Calculated properties

rVV10 gives C12H11Cl3CoN6 [P-1] a calculated band gap E$_g$ of 1.1 eV.

PET-MAD-S 1.6 (machine-learned potential) gives divanadium carbide [P$\bar{3}$m1] an elastic constant C$_{44}$ of 63.64 GPa, a Poisson's ratio from the Hill-averaged bulk and shear moduli of 0.269, a longitudinal sound speed in the polycrystalline material of 7.928 km/s, a polycrystalline transverse sound velocity of 4.459 km/s and a Debye temperature derived from elastic moduli of 669.3 K. As measured, V2C (phase not stated) has a Debye temperature of 490 K (calorimetric, low-temperature specific heat).

AM05 predicts that Pt$_7$Ge [Fm$\bar{3}$m] (remark: doubtful: it includes the strain energy of another functional's geometry) has a formation energy from the elements of -0.2 eV/atom.

DFT (PBEsol) gives Ca$_3$Cu$_2$Be$_2$P$_4$ [P$\bar{3}$m1] a K$_0$ of 83 GPa.

DFT (PBEsol) predicts that V$_5$W$_3$ [P4/mmm] has an atomic volume of 14 A^3/atom.

DFT (PBEsol) predicts that CoNi$_2$Al$_3$ [P4/mmm] has a formation energy from the elements of -0.7 eV/atom.

optPBE-vdW gives WV$_2$CrN$_4$ [Cmmm] a formation energy from the elements of -0.7 eV/atom.

DFT (PBEsol) gives NaLa$_2$TaO$_6$ [P2$_1$/c] (-1% equibiaxial strain in (001)) a strain energy E$_s$ of 1.973 meV per atom and a mean biaxial stress (tension positive) of -2.097 GPa.

GW (G0W0 from HSE06) predicts that germanium ditelluride [P4$_1$2$_1$2] has a calculated minimum direct band gap of 1.890 eV.

SCAN+rVV10 predicts that rutile-type palladium(II) fluoride [P4$_2$/mnm] (starting from orthorhombic Pnnm) has an atomic volume of 13 A^3/atom. Experiment gives it a volume of 13.87 Å³/atom (diffraction).

DFT-LDA predicts that laughing gas [Pnma] (under 4 GPa pressure) has a calculated minimum direct band gap of 5.666 eV.

AM05 gives PbCoS$_2$ [P4/nmm] (AFM, alternating (100) planes) (remark: doubtful) a maximum site-projected spin moment of 0.000 μ_B.

HSE06 hybrid DFT predicts that Ta$_4$ReTe$_{10}$ [Cm] (+2% (001) biaxial strain, out-of-plane dimension fixed) has a calculated band gap E$_g$ of 0.0 eV.

GLLB-SC predicts that CaInAlSe$_4$ [I$\bar{4}$] (+2% (100) biaxial strain, out-of-plane dimension fixed) has a conduction-band effective mass of 0.36 m_e.

MACE-MPA-0 (machine-learned potential) predicts that MgGeS3 [C2/c] has a K$_0$ of 46 GPa.

mBEEF gives Mg$_2$Hg$_3$Zn$_2$Te$_7$ [R3m] (remark: doubtful: it includes the strain energy of another functional's geometry) a formation energy from the elements of -0.5 eV/atom.